Crystal & Space group & System & Method & Result & lab value \\
\hline
CdHgS$_{2}$ & R$\bar{3}$m & substitutional indium on the mercury site, substitution level 1/7 & DFT-r2SCAN & cell length a 4.095 Å; c-axis lattice parameter 21.98 Å; ⟨d⟩ from the doped site to its 2 NNs 2.419 Å; lattice volume change on a per-atom basis 0.279 % & - \\
Sr$_{2}$AgGa$_{4}$Ge$_{3}$ & C222 & substitutional indium on the gallium site (site 2 of 3), substitution level 1/12 & DFT-r2SCAN & cell length a 6.506 Å; lattice parameter b 6.588 Å; c-axis lattice parameter 10.31 Å; ⟨d⟩ from the doped site to its 4 NNs 2.761 Å; lattice volume change on a per-atom basis 1.598 % & - \\
In$_{6}$Al$_{5}$GeP$_{10}$Sb$_{2}$ & P3m1 & mid pair & DFT-r2SCAN & cell length a 8.210 Å; c-axis lattice parameter 20.20 Å; closest separation of the Ge atom pair 5.632 Å & - \\
tetragonal SrMoO$_{4}$ & - & substitutional nickel on the molybdenum site, substitution level 1/4 & DFT-HSE06 & cell length a 5.408 Å; c-axis lattice parameter 12.17 Å; ⟨d⟩ from the doped site to its 4 NNs 1.724 Å; lattice volume change on a per-atom basis 0.462 % & - \\
MoReS$_{4}$ & Pm & - & r²SCAN+D3(BJ) & cell length a 6.395 Å; lattice parameter b 3.100 Å; c-axis lattice parameter 11.26 Å; D$_{calc}$ 6.347 g cm⁻³; mean nearest-neighbor separation 2.369 Å; conventional unit-cell parameter β 105.8 ° & - \\
Y3AuAl3Ge2 & P31m & Sr substituting for Y, 1 in 9 & DFT-r2SCAN & cell length a 7.079 Å; c-axis lattice parameter 4.275 Å; ⟨d⟩ from the doped site to its 15 NNs 3.345 Å; lattice volume change on a per-atom basis 1.574 % & - \\
La2PdAu3Ge4 & P4mm & Ag substituting for Au (5-fold site), 1 in 12 & DFT-r2SCAN & cell length a 4.466 Å; c-axis lattice parameter 10.34 Å; ⟨d⟩ from the doped site to its 5 NNs 2.602 Å; lattice volume change on a per-atom basis 0.043 % & - \\
Sc$_{7}$CoCl$_{12}$ & R$\bar{3}$ & substitutional zirconium on the scandium site (next to 5 Cl and 1 Co), substitution level 1/14 & DFT-HSE06 & cell length a 13.34 Å; c-axis lattice parameter 9.201 Å; ⟨d⟩ from the doped site to its 6 NNs 2.618 Å; lattice volume change on a per-atom basis -0.397 % & - \\
CeSeF & P4/nmm & - & DFT-PBEsol & cell length a 3.989 Å; c-axis lattice parameter 7.136 Å; D$_{calc}$ 6.965 g cm⁻³; mean nearest-neighbor separation 2.688 Å; average distance between Se and its 13 nearest neighbours 3.218 Å & a = 4.09 Å (powder XRD) \\
Sn$_{5}$Ge$_{3}$Si$_{4}$ & P3m1 & substitutional aluminum on the germanium site (site 1 of 3), substitution level 1/9 & DFT-r2SCAN & cell length a 4.180 Å; c-axis lattice parameter 21.08 Å; ⟨d⟩ from the doped site to its 4 NNs 2.571 Å; lattice volume change on a per-atom basis 0.047 % & - \\
Ti$_{3}$Mn$_{8}$Ga & P3m1 & substitutional scandium on the titanium site (next to 1 Ga, 12 Mn and 3 Ti), substitution level 1/9 & DFT-r2SCAN & cell length a 4.690 Å; c-axis lattice parameter 7.740 Å; ⟨d⟩ from the doped site to its 16 NNs 2.815 Å; lattice volume change on a per-atom basis 0.857 % & - \\
Hf$_{2}$TaRu & P4/mmm & substitutional zirconium on the hafnium site, substitution level 1/16 & DFT-r2SCAN & cell length a 3.224 Å; c-axis lattice parameter 7.110 Å; ⟨d⟩ from the doped site to its 13 NNs 3.047 Å; lattice volume change on a per-atom basis 0.204 % & - \\